Calculations on MnZnSe2 [P-4m2] with rVV10 yield a volume of 23.2 Å³ per atom.

Calculations on InGeSbTe3 [P3m1] with vdW-DF3-opt1 yield a volume of 29.7 Å³ per atom.

With DFT-PBEsol, we obtain for MgHgS2 [P3m1] a volume of 24.0 Å³ per atom.

Calculations on CuAu-ordered Ga2AsSb [P-4m2] with PET-OMAD-S (machine-learned potential) yield a volume of 25.5 Å³ per atom.

Calculations on geikielite (MgTiO3) (biaxially strained by +2% in the (11-20) plane) with rigid-ion Morse (force field) yield a volume of 10.9 Å³ per atom. When unstrained MgTiO3 (R-3) is measured, the volume is 10.25 Å³/atom (diffraction).

With DFT-PBEsol, we obtain for Ba5Te3SSe [Cm] a volume of 38.3 Å³ per atom.

Calculations on CoGa2Se4 [I-42m] (biaxially strained by +1.5% in the (001) plane) with DFT-r2SCAN yield a volume of 24.2 Å³ per atom.

Calculations on AlN [Fm-3m] (-2% biaxial strain in the (110) plane) with PET-OMAD-S+D3(BJ) (machine-learned potential) yield a volume of 7.8 Å³ per atom. Experimentally, unstrained AlN (P63mc) has a volume of 10.43 Å³/atom (diffraction).

With r2SCAN+rVV10, we obtain for Fe2Ga2S5 [P-3m1] (+1.2% uniaxial strain along [11-20]) (remark: not the ground state) a volume of 19.1 Å³ per atom.

Calculations on CdZn3Se3Te [R3m] with PBEsol+U yield a volume of 24.5 Å³ per atom.

Calculations on LaNi3Cu2 [P6/mmm] with DFT-r2SCAN yield a volume of 14.4 Å³ per atom.

Calculations on Au2Ag3 [I4/mmm] (under an applied pressure of 3 GPa) with DFT-PBEsol yield a volume of 16.5 Å³ per atom.

With DFT-r2SCAN, we obtain for SiGe [R-3m] (biaxially strained by +1.5% in the (0001) plane) a volume of 21.9 Å³ per atom.

With r2SCAN+rVV10, we obtain for TiNiSi [C2/m] a volume of 13.0 Å³ per atom. When TiNiSi (Pnma) is measured, the volume is 13.19 Å³/atom (diffraction).

With DFT-PBEsol, we obtain for Hg3PtSn8 [Pm-3m] a volume of 26.7 Å³ per atom.

With PET-MAD-S 1.6 (machine-learned potential), we obtain for NiAs-type SnCu (biaxially strained by +2% in the (0001) plane) a volume of 19.2 Å³ per atom. Measurements on unstrained SnCu (P63/mmc) find a volume of 19.33 Å³/atom (diffraction).